* monoclinic Sc₆SbAs₃Se₂ [No. 5]: r2SCAN+SOC atomic volume 21.3 Å^3/atom
* tetragonal NbAu [No. 129]: MS-B86bl atomic volume 17.4 Å^3/atom
* tetragonal Ta₂Cu [No. 140]: MS-PBEl atomic volume 15.7 Å^3/atom
* cubic LaYInZn [No. 216]: SCAN+rVV10 atomic volume 26.5 Å^3/atom
* orthorhombic VCrB₂ [No. 38], at 2.5 GPa: r2SCAN+rVV10 atomic volume 8.5 Å^3/atom
* monoclinic CsPdI₃ [No. 12]: r2SCAN atomic volume 45.4 Å^3/atom
* monoclinic Ca₂MgN₂ [No. 12], under biaxial strain of +1% in the (001) plane: HSE06 atomic volume 17.7 Å^3/atom
* tetragonal Co₂PdSi₂ [No. 127]: LDA atomic volume 11.3 Å^3/atom
* tetragonal Ca₂LaY [No. 99]: r2SCAN+D3(BJ) atomic volume 38.1 Å^3/atom
* Mg6La4CuAg [Fmm2]: HSEsol atomic volume 26.0 Å^3/atom
* hexagonal tantalum diboride, under biaxial strain of +2.4% in the (10-10) plane: vdW-DF-cx atomic volume 9.5 Å^3/atom; vs experiment: unstrained TaB2 (P6/mmm): volume = 8.90 Å³/atom (diffraction)
* tetragonal Ag₂CdGeTe₄ [No. 121]: PBEsol atomic volume 31.2 Å^3/atom
* rhombohedral ZnHg₃S₄ [No. 160]: Stillinger-Weber (force field) atomic volume 23.7 Å^3/atom
* NiAs-type SnCu, under biaxial strain of +1% in the (0001) plane: HSE06 atomic volume 19.2 Å^3/atom; vs experiment: unstrained SnCu (P63/mmc): volume = 19.33 Å³/atom (diffraction)
* triclinic Hf₂TiSeS₅ [No. 1]: HSE06+D3(BJ) atomic volume 20.4 Å^3/atom
* tetragonal LiAg₂SbS₄ [No. 82], +0.5% strain applied along the [110] axis: r2SCAN atomic volume 23.3 Å^3/atom
* rhombohedral InGaP₂ [No. 160]: r2SCAN atomic volume 23.0 Å^3/atom
* hexagonal Ru₂Cu [No. 187]: PBEsol atomic volume 12.9 Å^3/atom
* trigonal GaAlNP [No. 156]: MS-B86bl atomic volume 15.8 Å^3/atom
* orthorhombic HfSnGe₂O₈ [No. 35]: r2SCAN atomic volume 10.8 Å^3/atom
* cubic Y₂AgSn [No. 225]: r2SCAN atomic volume 25.1 Å^3/atom
* MgZn4Se2Te3 [I-4m2], -1.2% uniaxial strain along [001]: r2SCAN atomic volume 26.8 Å^3/atom
* rhombohedral ZrP (zirconium monophosphide) [No. 160]: rSCAN atomic volume 18.6 Å^3/atom; vs experiment: ZrP (Fm-3m): volume = 18.30 Å³/atom (diffraction)
* orthorhombic FeB (iron monoboride) [No. 63]: r2SCAN+rVV10 atomic volume 8.0 Å^3/atom; vs experiment: FeB (Pnma): volume = 8.23 Å³/atom (300 K, diffraction)